ScGe2 in Cmcm by r²SCAN → mean αL (100 K) 9.4 ppm/°C, mean αL (200 K) 13.1 ppm/°C, mean αL (300 K) 14.1 ppm/°C, mean αL (400 K) 14.5 ppm/°C, mean αL (500 K) 14.8 ppm/°C, mean αL (700 K) 15.0 ppm/°C
PrBa2SbO6 in No. 148 by r²SCAN → mean αL (100 K) 5.2 ppm/°C, mean αL (200 K) 7.2 ppm/°C, mean αL (300 K) 8.3 ppm/°C, mean αL (400 K) 8.8 ppm/°C, mean αL (500 K) 9.1 ppm/°C, mean αL (700 K) 9.5 ppm/°C
wurtzite MgTe in P63mc by r2SCAN+rVV10 → mean αL (100 K) 0.7 ppm/°C, mean αL (200 K) 4.0 ppm/°C, mean αL (300 K) 4.9 ppm/°C, mean αL (400 K) 5.3 ppm/°C, mean αL (500 K) 5.5 ppm/°C, mean αL (700 K) 5.7 ppm/°C
Ag2GeS3 in No. 36 by r²SCAN → mean αL (100 K) 2.4 ppm/°C, mean αL (200 K) 5.8 ppm/°C, mean αL (300 K) 6.9 ppm/°C, mean αL (400 K) 7.4 ppm/°C, mean αL (500 K) 7.6 ppm/°C, mean αL (700 K) 7.8 ppm/°C
CrB-type YSi in No. 63 by r²SCAN → mean αL (1000 K) 10.5 ppm/°C, mean αL (1300 K) 10.6 ppm/°C
SrAl2O4 in P21 by r²SCAN → mean αL (1000 K) 9.6 ppm/°C, mean αL (1300 K) 9.7 ppm/°C
Cu2ScO4 in I41/a by r²SCAN → mean αL (100 K) 2.6 ppm/°C, mean αL (200 K) 6.1 ppm/°C, mean αL (300 K) 7.9 ppm/°C, mean αL (400 K) 8.8 ppm/°C, mean αL (500 K) 9.2 ppm/°C, mean αL (700 K) 9.7 ppm/°C
sinoite (Si2ON2) by r²SCAN → mean αL (100 K) -0.2 ppm/°C, mean αL (200 K) 0.3 ppm/°C, mean αL (300 K) 1.1 ppm/°C, mean αL (400 K) 1.8 ppm/°C, mean αL (500 K) 2.3 ppm/°C, mean αL (700 K) 2.9 ppm/°C [expt.: linear thermal expansion coefficient 4.3 10⁻⁶/K (ceramic, 298 to 1273 K)]
ordered CdTe0.875Se0.125 in No. 216 by r2SCAN+rVV10 → mean αL (1000 K) 4.9 ppm/°C, mean αL (1300 K) 4.9 ppm/°C
V3SiC in No. 63 by r²SCAN → mean αL (1000 K) 9.0 ppm/°C
Ti6C2N in P42/mnm by r²SCAN → mean αL (100 K) 1.7 ppm/°C, mean αL (200 K) 4.1 ppm/°C, mean αL (300 K) 5.4 ppm/°C, mean αL (400 K) 6.1 ppm/°C, mean αL (500 K) 6.5 ppm/°C, mean αL (700 K) 7.0 ppm/°C
Ba3Si4 in No. 136 by r²SCAN → mean αL (100 K) 10.2 ppm/°C, mean αL (200 K) 12.4 ppm/°C, mean αL (300 K) 13.0 ppm/°C, mean αL (400 K) 13.2 ppm/°C, mean αL (500 K) 13.2 ppm/°C, mean αL (700 K) 13.1 ppm/°C
TiZn2O4 in No. 95 by r²SCAN → mean αL (1000 K) 10.6 ppm/°C, mean αL (1300 K) 10.7 ppm/°C
ordered Hf0.5Zr0.5O2 in No. 2 by r²SCAN → mean αL (100 K) 2.2 ppm/°C, mean αL (200 K) 4.6 ppm/°C, mean αL (300 K) 5.9 ppm/°C, mean αL (400 K) 6.6 ppm/°C, mean αL (500 K) 7.0 ppm/°C, mean αL (700 K) 7.4 ppm/°C
wurtzite InN by r²SCAN → mean αL (1300 K) 5.7 ppm/°C
ZrTiAs in I4/mmm by r²SCAN → mean αL (1000 K) 8.8 ppm/°C, mean αL (1300 K) 8.9 ppm/°C
Al2SrGe2 in No. 164 by r²SCAN → mean αL (1000 K) 12.7 ppm/°C
Nb7B6C3 in No. 65 by r²SCAN → mean αL (200 K) 4.4 ppm/°C, mean αL (300 K) 5.7 ppm/°C, mean αL (400 K) 6.5 ppm/°C, mean αL (500 K) 6.9 ppm/°C, mean αL (700 K) 7.4 ppm/°C, mean αL (1000 K) 7.7 ppm/°C
CuAu-ordered GaSb0.5As0.5 by r2SCAN+rVV10 → mean αL (100 K) 3.2 ppm/°C, mean αL (200 K) 5.8 ppm/°C, mean αL (300 K) 6.5 ppm/°C, mean αL (400 K) 6.8 ppm/°C, mean αL (500 K) 6.9 ppm/°C, mean αL (700 K) 7.1 ppm/°C
BaY2O4 in Pnma by r²SCAN → mean αL (1000 K) 10.9 ppm/°C, mean αL (1300 K) 11.0 ppm/°C
ilmenite-type NiMnO3 in R-3 by r2SCAN+U → mean αL (100 K) 2.1 ppm/°C, mean αL (200 K) 5.1 ppm/°C, mean αL (300 K) 7.0 ppm/°C, mean αL (400 K) 8.0 ppm/°C, mean αL (500 K) 8.5 ppm/°C, mean αL (700 K) 9.1 ppm/°C
MoHfSi in No. 62 by r²SCAN → mean αL (100 K) 3.4 ppm/°C, mean αL (200 K) 5.4 ppm/°C, mean αL (300 K) 6.1 ppm/°C, mean αL (400 K) 6.5 ppm/°C, mean αL (500 K) 6.6 ppm/°C, mean αL (700 K) 6.8 ppm/°C
ZnO2 in Pa-3 by r²SCAN → mean αL (1000 K) 11.1 ppm/°C, mean αL (1300 K) 11.2 ppm/°C
Zr3O in No. 155 by r²SCAN → mean αL (1000 K) 8.3 ppm/°C, mean αL (1300 K) 8.5 ppm/°C
FeMnGe in No. 164 by r²SCAN → mean αL (100 K) 13.0 ppm/°C, mean αL (200 K) 17.9 ppm/°C, mean αL (300 K) 19.1 ppm/°C, mean αL (400 K) 19.6 ppm/°C, mean αL (500 K) 19.8 ppm/°C
scheelite-type WBaO4 in No. 88 by r²SCAN → mean αL (100 K) 8.1 ppm/°C, mean αL (200 K) 10.6 ppm/°C, mean αL (300 K) 11.5 ppm/°C, mean αL (400 K) 11.9 ppm/°C, mean αL (500 K) 12.1 ppm/°C, mean αL (700 K) 12.4 ppm/°C [expt.: linear thermal expansion coefficient 35.11 10⁻⁶/K (single crystal, along c, 303.15 to 1423.15 K, dilatometry)]
ordered TiGe0.5Si0.5 in No. 11 by r²SCAN → mean αL (100 K) 4.2 ppm/°C, mean αL (200 K) 7.8 ppm/°C, mean αL (300 K) 9.1 ppm/°C, mean αL (400 K) 9.6 ppm/°C, mean αL (500 K) 9.9 ppm/°C, mean αL (700 K) 10.2 ppm/°C
full-Heusler SnMnCo2 by r²SCAN → mean αL (100 K) 6.6 ppm/°C, mean αL (200 K) 10.4 ppm/°C, mean αL (300 K) 11.5 ppm/°C, mean αL (400 K) 12.1 ppm/°C, mean αL (500 K) 12.4 ppm/°C, mean αL (700 K) 12.8 ppm/°C
L12 Pt3Ti in No. 221 by r²SCAN → mean αL (1000 K) 9.7 ppm/°C, mean αL (1300 K) 9.8 ppm/°C
rock-salt ScS in Fm-3m by r²SCAN → mean αL (1000 K) 14.7 ppm/°C, mean αL (1300 K) 15.0 ppm/°C
ScAl3N4 in Cm by r²SCAN → mean αL (1300 K) 5.9 ppm/°C
Si-I by r²SCAN → mean αL (100 K) -0.2 ppm/°C, mean αL (200 K) 1.6 ppm/°C, mean αL (300 K) 2.9 ppm/°C, mean αL (400 K) 3.5 ppm/°C, mean αL (500 K) 3.8 ppm/°C, mean αL (700 K) 4.1 ppm/°C [expt.: linear thermal expansion coefficient 2.6 10⁻⁶/K (diamond cubic, 300 K)]